DFT results

| formula | symmetry | case | functional | remark | result | expt. |
|---|---|---|---|---|---|---|
| rhombohedral HgSnCl6 | R-3 | - | TM | - | volume 24.7 Å³/atom | - |
| Hf4Au4InGa3 | P-43m | at 3 GPa | DD-r²SCANH | - | calculated band gap 0.85 eV | - |
| trigonal ZrP2O6F2 | P-3m1 | +2% biaxial strain in the (0001) plane | rVV10 | - | volume 13.8 Å³/atom | - |
| monoclinic HgCPN | P21/m | - | r²SCAN+rVV10 | - | density 5.341 g/cm³; mean distance to the nearest neighbour 1.632 Å; lattice constant a 4.077 Å; lattice constant b 7.049 Å; lattice constant c 5.898 Å; β of the conventional cell 109.1 ° | - |
| orthorhombic TaCr2N | Cmmm | - | MACE-MPA-0 (machine-learned potential) | - | volume 11.6 Å³/atom | - |
| tetragonal NbCr7 | I4/mmm | - | HSE06 | - | density of states within about 0.2 eV of the Fermi level 0.447 states/eV per atom | - |
| tetragonal GeS2 | I-42d | -1.2% biaxial strain in the (110) plane | MACE-MPA-0 (machine-learned potential) | without LO-TO splitting | top optical phonon 355 cm-1 | - |
| trigonal SrSnSO6 | P312 | - | HSE06 | without LO-TO splitting | top optical phonon 766 cm-1 | - |
| hexagonal LaNiZn4 | P-6m2 | - | OFR2 | - | volume 16.6 Å³/atom | - |
| alpha-MoB2 | P6/mmm | - | optB86b-vdW | - | density of states within about 0.4 eV of the Fermi level 0.496 states/eV per atom | - |
| chalcopyrite AgFeSe2 | - | - | mTASK | - | net moment 0.00 μB/atom | - |
| WC-type MoN | P-6m2 | - | r2SCAN | - | density of states within about 0.4 eV of the Fermi level 0.544 states/eV per atom; shear modulus (Hill average) 178.7 GPa; Young's modulus (Hill average) 461.8 GPa; elastic constant C11 636.8 GPa; elastic constant C12 185.4 GPa; elastic constant C13 238.1 GPa | MoN (P63mc): shear modulus = 190 GPa (ultrasonic sound velocities) |
| trigonal Zn6S3Se2Te | P3m1 | - | HSE06 | - | volume 22.5 Å³/atom | - |
| tetragonal Ti4Si3GeTe4 | I-42m | - | PBEsol | - | density of states within about 0.4 eV of the Fermi level 0.337 states/eV per atom; shear modulus (Hill average) 58.78 GPa; Young's modulus (Hill average) 141.0 GPa; highest zone-centre vibration of the computed cell 369.4 cm⁻¹; energy of mixing from TiGeTe and TiSiTe in the P4/nmm structure 4.455 meV/atom; Poisson's ratio (Hill average) 0.200 | - |
| trigonal Sr3AsP | P3m1 | - | optB88-vdW | doubtful: it relaxed to a cell whose proportions differ from the given one's by over 8% | volume 32.8 Å³/atom | - |
| cubic Cd4SnSiO8 | F-43m | - | PET-OMAD-S (machine-learned potential) | - | volume 12.8 Å³/atom | - |
| ferroelectric NaNO2 | - | - | PBEsol | - | energy of formation -0.95 eV/atom | formation enthalpy = -85.9 kcal/mol, or -0.931 eV/atom (298 K) |
| cubic Sr8RuIr3 | Pm-3m | -1% uniaxial strain along [111] | TM | - | volume 31.1 Å³/atom | - |
| monoclinic AgCu3O2 | P2 | on the lattice of InCu3O2 | optB88-vdW | - | calculated band gap 0.32 eV | - |
| monoclinic Li2ZnSnS2Se2 | C2 | - | MACE-MPA-0 (machine-learned potential) | - | volume 23.3 Å³/atom | - |
| monoclinic Sn2PtS3Se3 | Cm | at 2 GPa | vdW-DF2 | - | calculated band gap 0.39 eV | - |
| tetragonal PtAl5 | I4/mcm | - | PET-MAD-S 1.6 (machine-learned potential) | - | bulk modulus 117 GPa | - |
| LaYC4 | Cmmm | - | r2SCAN | - | bulk modulus 106 GPa | - |
| L12-ordered CrPt3 | - | -0.75% biaxial strain in the (001) plane | BEEF-vdW | without LO-TO splitting | top optical phonon 194 cm-1 | - |
| cubic CrMn2Si | Fm-3m | - | mBEEF | - | density of states within about 0.2 eV of the Fermi level 0.517 states/eV per atom; mean Fermi velocity 2.156 10⁵ m/s | - |
| trigonal Ba3S2Se | P-3m1 | on the lattice of Pb3S2Se | HSE06 | - | calculated smallest direct gap 2.510 eV | - |
| tetragonal V6WPt | I4/mmm | - | optB88-vdW | - | calculated band gap 0.00 eV | - |
| tetragonal Mg2CdZnO4 | P-4m2 | - | r²SCAN+D3(BJ)-ATM | doubtful: it includes the strain energy of another functional's geometry | energy of formation -2.13 eV/atom | - |
| rhombohedral PbIrF6 | R-3 | - | HISS | doubtful: it relaxed to a cell whose proportions differ from the given one's by over 8% | calculated band gap 3.19 eV | - |
| cubic SrIn5 | F-43m | - | PBEsol | doubtful | phonon-limited resistivity at 300 K 50.7 μΩ cm | - |
| monoclinic InGaAl4P2Sb4 | Cm | - | GAM | - | mean electron mass 0.08 m_e | - |
| cubic ZrMnCoGe | F-43m | - | PBEsol | - | lowest optical phonon at the zone centre (negative if imaginary) 198.2 cm⁻¹ | - |